Ga2Te3 in Imm2 by PBEsol (remark: doubtful: the gap is so narrow that the bands may be crossed or inverted) => calculated E_g 0.13 eV [experiment: Ga2Te3 (defect zincblende, F-43m): band gap = 1.35 eV]
Pd3SeS5 in #146 by HISS => calculated E_g 0.00 eV
wurtzite InP in P63mc, -1.6% biaxial strain in the (11-20) plane by LMBJ => calculated E_g 1.66 eV [experiment: InP (P63mc): band gap = 1.42 eV (nanostructure, 300 K, photoluminescence)]
CdSrO2 in #166 by mBJ => calculated E_g 3.49 eV
Zn4CdSe4Te in #8, using the MgZn4Se4Te cell parameters by r2SCAN => calculated E_g 1.44 eV
rock salt InN in #225, +3% strain along [110], no Poisson relaxation by r2SCAN => calculated E_g 0.15 eV [experiment: unstrained InN (P63mc): band gap = 0.7 eV (approximate)]
AlGeSe in #166 by HLE16 => calculated E_g 1.14 eV
Zr3C in Immm by HISS => calculated E_g 0.00 eV
Ag2Ba in #191 by optB88-vdW => calculated E_g 0.00 eV
ScIrGa2 in Cmcm, at 3 GPa by HSE06 => calculated E_g 0.00 eV
Cu2GeTe3 in Imm2, +1% biaxial strain in the (010) plane by HSE06 => calculated E_g 0.00 eV
ZnTe in #181, -1.6% [1-100] uniaxial strain by evGW0@r2SCAN => calculated E_g 1.51 eV [experiment: unstrained ZnTe (F-43m): band gap = 2.39 eV (2 K)]